DFT results

Q: What does SevenNet-0 (machine-learned potential) give for NiNb3 (space group Pm-3n)?
A: The cell volume per atom is 16.6 Å^3/atom.

Q: What does PBEsol give for V3NbB4 (space group Cm)?
A: The cell volume per atom is 9.5 Å^3/atom.

Task: estimate the PBEsol result for Au5Pd4 (space group Immm).
Answer: cell volume per atom 15.9 Å^3/atom

Task: estimate the SevenNet-0 (machine-learned potential) result for Cr5MgTe8 (space group F-43m).
Answer: cell volume per atom 27.7 Å^3/atom

Task: estimate the PBEsol result for CaAgAuGeS4 (space group C2).
Answer: cell volume per atom 21.9 Å^3/atom

Task: estimate the PET-MAD-S 1.6 (machine-learned potential) result for ordered In0.5Ga0.5As (space group R-3m).
Answer: cell volume per atom 20.9 Å^3/atom

Q: What does LDA give for fluorite-type cobalt disilicide?
A: The cell volume per atom is 12.2 Å^3/atom.
As measured, CoSi2 (Fm-3m) has a volume of 12.87 Å³/atom (diffraction).

Q: What does MACE-MPA-0 (machine-learned potential) give for InY2La (space group I-4m2)?
A: The cell volume per atom is 30.1 Å^3/atom.

Task: estimate the PET-OMat-S (machine-learned potential) result for Sn3Ge3Se2S2Te2 (space group Cm).
Answer: cell volume per atom 26.9 Å^3/atom

Q: What does PBEsol give for GaInAuCa (space group Cmc2_1)?
A: The cell volume per atom is 21.2 Å^3/atom.

Q: What does r2SCAN give for Zn2Cd3Se3S2 (space group Cm)?
A: The cell volume per atom is 24.8 Å^3/atom.

Task: estimate the HSE06 result for Al4GaInSbAs5 (space group Cm).
Answer: cell volume per atom 24.8 Å^3/atom